DFT results

ordered CuIn0.25Ga0.25Al0.5S2 (space group Amm2), uniaxial [100] strain of +2% / DFT (r2SCAN) / volume per atom 19.2 Å³/atom
CN (space group F-43m) / DFT (r2SCAN) / volume per atom 6.3 Å³/atom
ordered NaIn0.5Al0.5Te2 (space group I-4) / vdW-DF3-opt2 / volume per atom 35.6 Å³/atom
monoclinic barium bismuth oxide (space group C2/m) / SevenNet-l3i5 (machine-learned potential) / volume per atom 17.2 Å³/atom; vs expt.: volume = 16.51 Å³/atom (diffraction)
PbHfMg2 (space group P4/mmm) / HSEsol / volume per atom 21.2 Å³/atom
C6H6O7 (space group P212121), at 1.5 GPa / PET-MAD-S 1.6+D3(BJ) (machine-learned potential) / volume per atom 8.6 Å³/atom; vs expt.: C6H6O7 (P212121) at ambient pressure: volume = 9.64 Å³/atom (292 K, diffraction)
cubic monocalcium silicate perovskite, uniaxial [001] strain of -1.5% / PET-OMat-S (machine-learned potential) / volume per atom 9.3 Å³/atom; vs expt.: unstrained CaSiO3 (P-1): volume = 13.23 Å³/atom (diffraction)
Cu2CdO3 (space group Pmmn) / DFT (r2SCAN) / volume per atom 11.9 Å³/atom
Co10Au2In3Bi (space group Pmmm) / DFT (r2SCAN) / volume per atom 14.8 Å³/atom
Ni3Pt5Si4 (space group I-42m), I-42m order with 58% unlike pairs / DFT (PBEsol) / volume per atom 14.2 Å³/atom
NaAc2OsSe6 (space group Fm-3m) / BEEF-vdW / volume per atom 26.3 Å³/atom
AlAuPdHf (space group F-43m) / MACE-MPA-0 (machine-learned potential) / volume per atom 17.3 Å³/atom
In3BP3As (space group Amm2) / DFT (PBEsol) / volume per atom 22.1 Å³/atom
W2PdPtNi2 (space group P4mm) / PET-OMat-S (machine-learned potential) / volume per atom 14.0 Å³/atom
AlPt7 (space group Fm-3m) / DFT (r2SCAN) / volume per atom 15.1 Å³/atom
Hf3S5Te (space group P3m1) / r2SCAN+D3(BJ) (remark: doubtful) / volume per atom 23.5 Å³/atom
Al6Co5Pt (space group Cmmm), under an applied pressure of 4 GPa / DFT (PBEsol) / volume per atom 11.6 Å³/atom
WTiS2Se2 (space group P-3m1) / HSE06+D3(BJ) / volume per atom 18.5 Å³/atom
ordered Mg0.25Hg0.5Zn0.25Te (space group R3m) / DFT (PBEsol) / volume per atom 25.8 Å³/atom
NiZr6Ge2 (space group P-62m) / DFT (PBEsol) / volume per atom 19.1 Å³/atom
Ga3Al2P4As (space group R3m) / SevenNet-0 (machine-learned potential) / volume per atom 21.3 Å³/atom
TiRuAs (space group P-62m) / DFT (PBEsol) / volume per atom 14.7 Å³/atom
HgPbTe2 (space group C2/m) / SevenNet-0 (machine-learned potential) / volume per atom 34.5 Å³/atom
C14 Laves phase Co2Ta, (10-10) in-plane biaxial strain of +1.2% / PET-OMat-S (machine-learned potential) / volume per atom 12.8 Å³/atom; vs expt.: unstrained Co2Ta (Fd-3m): volume = 12.59 Å³/atom (diffraction)